DFT results

C₅HfSi₄ (I4̄, no. 82), (100) face, thickness t = 14.1 Å by LDA (remark: doubtful: it includes the strain energy of another functional's geometry) -> surface formation energy 3.85 J/m²
GePtSiTi (Pmn2₁, no. 31) by LDA -> D(E) averaged from about 0.2 eV below to about 0.2 eV above EF 0.412 states/eV per atom
FeSi-type RuSi (P2₁3, no. 198), (001) face, thickness t = 9.4 Å by PBEsol -> workfunction 4.69 eV
Os₃P₈Ru (C2/m, no. 12) by PET-OMat-S (machine-learned potential) -> vt (polycrystal) 3.902 km s⁻¹, Debye characteristic temperature from elastic data 523.0 K
Au₂Ca₂Pb (P4/mbm, no. 127), (100) face, thickness t = 7.9 Å by revPBE (remark: doubtful) -> D(E) averaged from about 0.2 eV below to about 0.2 eV above EF 0.581 states/eV per atom
ordered Cd₀.₂₅Zn₀.₇₅O (P3m1, no. 156), neutral Zn antisite on the Cd site (Zn_{Cd}), supercell size: 32 atoms by PBEsol -> calculated maximum gap around the Fermi energy 0.264 eV, calculated energy gap between occupied and unoccupied states 0.264 eV [lab value: Cd0.25Zn0.75O (alloy, P63mc): band gap = 2.46 eV (film, near-band-edge luminescence)]
bcc Ta, (111) face, thickness t = 7.6 Å by PET-OMat-S (machine-learned potential) -> surface formation energy 2.54 J/m² [lab value: Ta (bcc, Im-3m): mean surface energy = 2.8 J/m²]
HfO2 (Pca21), (100) surface, 5.3 Å film by r2SCAN -> conduction band minimum below the vacuum level 3.03 eV [lab value: HfO2 (phase not stated): electron affinity = 2.5 eV]
AgBr₂K (P3̄m1, no. 164), (101̄0) face, thickness t = 3.7 Å by HSE06@PBE -> IP 6.31 eV
CuPt-ordered In2PAs (R3m), (11-20) surface, 4.2 Å film by PBE+D3(BJ) -> conduction band minimum below the vacuum level 3.42 eV
ordered In₀.₅Ga₀.₅P₀.₇₅As₀.₂₅ (R3m, no. 160), neutral In antisite on the As site (In_{As}), supercell size: 32 atoms by WC (remark: doubtful) -> net spin magnetic moment per cell 0.000 μB
CdPbSe₂ (P4/mmm, no. 123) by PBEsol -> D(E) averaged from about 0.4 eV below to about 0.4 eV above EF 0.169 states/eV per atom
BC₂N (P222₁, no. 17), (110) face, thickness t = 5.1 Å by MS2 -> conduction band minimum below the vacuum level 3.98 eV
S₃SnTeZr (P3m1, no. 156), Bi-for-Sn substitution (Bi_{Sn}) (next to 6 S), 1/6 substitution by PBE+D3(BJ) -> D(E) averaged from about 0.4 eV below to about 0.4 eV above EF 0.256 states/eV per atom
Mg3PAs (Pmm2), neutral As-on-P antisite, 30-atom cell, from the pure elements by PBE+D3 (remark: doubtful: it includes the strain energy of another functional's geometry) -> defect formation enthalpy ΔHf 0.09 eV
CaSb₂Zn₂ (P3̄m1, no. 164), (101̄1) face, thickness t = 6.9 Å by PBE -> surface formation energy 0.27 J/m²
bcc Fe, (001) face, thickness t = 9.9 Å by PBE (remark: doubtful) -> D(E) averaged from about 0.2 eV below to about 0.2 eV above EF 1.113 states/eV per atom, spin polarisation near the Fermi level -17.24 %
Ga₂O₃, (100)-oriented slab, ~12 Å thick by PBEsol -> lattice parameter a 3.049 Å, unit-cell parameter b 5.813 Å, average nearest-neighbour interatomic distance 1.867 Å, z_max − z_min of the atomic positions 10.06 Å
Bi₂OS₂ (P4/nmm, no. 129), atomically thin sheet, 1-layer-thick film by LDA -> cleavage energy Ecl 0.62 J/m²
ordered Ge₁.₅Si₁.₅N₄ (C2, no. 5) by PBE -> lattice parameter a 9.434 Å, unit-cell parameter b 6.688 Å, cell length c 6.623 Å
ordered Hf₀.₅Zr₀.₅O₂ (Cmmm, no. 65) by HSE06@PBE -> calculated band gap 5.59 eV
I₂La₂Te (R3̄m, no. 166), atomically thin sheet, 1-layer-thick film by PBE+D3(BJ) -> average nearest-neighbour interatomic distance 3.196 Å, z_max − z_min of the atomic positions 7.693 Å, lattice parameter a 4.450 Å
GaSe (P6̄m2, no. 187), As-for-Se substitution (As_{Se}) (site 2 of 2), -0.75% (0001) epitaxial strain, dopant fraction 1/16 by PBE+D4 (remark: doubtful) -> net spin magnetic moment per cell 0.212 μB, maximum local spin moment 0.053 μB
ordered AlAs₀.₅Sb₀.₅ (P3m1, no. 156), neutral missing Sb atom (v_{Sb}), 36-atom supercell, referenced to the pure elements by PBEsol+D3 (remark: doubtful: it includes the strain energy of another functional's geometry) -> defect formation enthalpy ΔHf 3.08 eV